Task: estimate the PBEsol result for GdAgSe2 (I4_1md) (at 3 GPa).
Answer: change in volume -6.317 %

Task: estimate the PBEsol result for K2Au (P6/mmm).
Answer: density of states within about 0.2 eV of the Fermi level 0.359 states/eV per atom, mean Fermi velocity 6.664 10⁵ m/s, elastic constant C11 18.55 GPa, elastic constant C12 21.88 GPa, elastic constant C13 4.64 GPa and elastic constant C33 26.99 GPa

Task: estimate the HSE06 result for Mg2Zn3Te5 (Imm2).
Answer: density 4.762 g/cm³, mean distance to the nearest neighbour 2.687 Å, lattice constant a 4.421 Å, lattice constant b 22.25 Å, lattice constant c 6.259 Å and mean distance from the Te site to its 4 nearest neighbours 2.716 Å

Task: estimate the r2SCAN+rVV10 result for NiTi (P-3) (shear strain of +1.12% between the [0001] and [1-100] directions).
Answer: density of states within about 0.4 eV of the Fermi level 1.075 states/eV per atom

Task: estimate the r2SCAN result for SiO2 (P2_1) (shear strain of +3% between the [100] and [010] directions).
Answer: mean distance to the nearest neighbour 1.607 Å, shortest distance from O to its first shell of neighbours 1.602 Å and longest distance from O to its first shell of neighbours 1.615 Å

Task: estimate the PBEsol result for LuAuSi (P-6m2).
Answer: volume 18.6 Å³ per atom
In experiments on LuAuSi (P-6m2), the volume is 18.79 Å³/atom (diffraction).

Q: What does r2SCAN+D3(BJ) give for VHfSe3Te (Pm)?
A: The formation energy is -1.03 eV per atom.

Q: What does GW (G₀W₀@r2SCAN) give for LiVRuSi (F-43m) (fixed LiTaRuSi cell)?
A: The theoretical smallest direct gap is 1.307 eV.